{"formula": "monoclinic La4N2Te3", "sg": "#15", "case": "in the unit cell of La4N2Se3", "xc": "DFT-PBEsol", "calculated smallest direct gap [eV]": 0.981}
{"formula": "HfO2", "sg": "P42/nmc", "case": "+2.4% biaxial strain in the (100) plane", "xc": "DFT-PBEsol", "calculated smallest direct gap [eV]": 4.556, "lab value": "unstrained HfO2 (phase not stated): smallest direct gap = 5.9 eV"}
{"formula": "trigonal Ca2MgS3", "sg": "#164", "xc": "DFT-r2SCAN", "calculated smallest direct gap [eV]": 3.804}
{"formula": "rhombohedral VFe4AlSi2", "sg": "#166", "case": "(10-10) in-plane biaxial strain of -1.5%", "xc": "DFT-PBEsol", "calculated smallest direct gap [eV]": 0.256}
{"formula": "tetragonal ordered Hg0.5Zn0.5S", "sg": "#122", "case": "pressurized to 4.5 GPa", "xc": "HISS", "calculated smallest direct gap [eV]": 2.268}
{"formula": "orthorhombic Rb4I3BrF4", "sg": "#38", "case": "+1.5% uniaxial strain parallel to [001]", "xc": "WC", "calculated smallest direct gap [eV]": 1.476}
{"formula": "rhombohedral RaSrSTe", "sg": "#160", "xc": "B3LYP", "calculated smallest direct gap [eV]": 3.468}
{"formula": "monoclinic TlCdFCl2", "sg": "#11", "xc": "DFT-HSE06", "calculated smallest direct gap [eV]": 4.773}
{"formula": "Zr3S3SeTe2", "sg": "Cm", "case": "+3% biaxial strain in the (001) plane, other dimensions held", "xc": "r2SCAN+D3(BJ)", "calculated smallest direct gap [eV]": 0.668}
{"formula": "monoclinic Li3TaO4", "sg": "#12", "xc": "DD-PBE0", "calculated smallest direct gap [eV]": 4.870, "lab value": "Li3TaO4 (alloy, Fm-3m): smallest direct gap = 4.95 eV (diffuse reflectance)"}
{"formula": "tetragonal Ag2CdPbS4", "sg": "#121", "xc": "DFT-HSE06", "calculated smallest direct gap [eV]": 0.601, "hole mass (harmonic mean over directions) [m_e]": 0.267}
{"formula": "tetragonal Rb5KO2Te", "sg": "#123", "xc": "DFT-HSE06", "calculated smallest direct gap [eV]": 1.196}
{"formula": "wurtzite ZnO", "sg": "#186", "case": "sheared by +2.25% between the [0001] and [1-100] axes", "xc": "rSCAN", "calculated smallest direct gap [eV]": 1.252, "lab value": "unstrained ZnO (wurtzite, P63mc): band gap = 3.37 eV (bulk)"}
{"formula": "orthorhombic CBrN", "sg": "#59", "case": "pressurized to 2 GPa", "xc": "DD-RSH-CAM", "calculated smallest direct gap [eV]": 8.246}
{"formula": "In3Al2P2As3", "sg": "R3m", "case": "-0.5% biaxial strain in the (0001) plane", "xc": "DFT-HSE06", "calculated smallest direct gap [eV]": 1.241, "energy relative to the unstrained cell [meV/atom]": 0.582, "mean in-plane stress, positive in tension [GPa]": -0.749}
{"formula": "cubic AuNbF6", "sg": "#225", "xc": "SCAN+rVV10", "calculated smallest direct gap [eV]": 2.336}
{"formula": "orthorhombic Si2Ge3C", "sg": "#44", "case": "sheared by +2.25% between the [010] and [100] axes", "xc": "DFT-HSE06", "remark": "doubtful", "calculated smallest direct gap [eV]": 0.636}
{"formula": "rhombohedral NaSc2BiO6", "sg": "#146", "case": "pressurized to 8 GPa", "xc": "DFT-HSE06", "calculated smallest direct gap [eV]": 3.748}
{"formula": "Sr2SnO4", "sg": "P21/m", "case": "at 4 GPa", "xc": "DSH", "calculated smallest direct gap [eV]": 6.013, "lab value": "Sr2SnO4 (Cmce) at ambient pressure: optical gap = 4.6 eV (roughly, at an unstated temperature, by optical absorption)"}
{"formula": "monoclinic AlBN2", "sg": "#6", "xc": "RS-DDH", "calculated smallest direct gap [eV]": 5.098}
{"formula": "2H-WSe2", "case": "sheared by +3.6% between the [11-20] and [0001] axes", "xc": "HSE06+D3(BJ)", "calculated smallest direct gap [eV]": 1.939, "lab value": "unstrained WSe2 (P63/mmc): smallest direct gap = 1.62 eV (300 K, piezoreflectance)"}
{"formula": "tetragonal Ag2CdSiSe4", "sg": "#121", "xc": "HSEsol", "calculated smallest direct gap [eV]": 1.390}
{"formula": "monoclinic TiSn2Se6", "sg": "#12", "xc": "r2SCAN+rVV10", "remark": "doubtful: the gap is so narrow that the bands may be crossed or inverted", "calculated smallest direct gap [eV]": 0.445}
{"formula": "cotunnite-type MgH2", "xc": "WC", "calculated smallest direct gap [eV]": 3.364}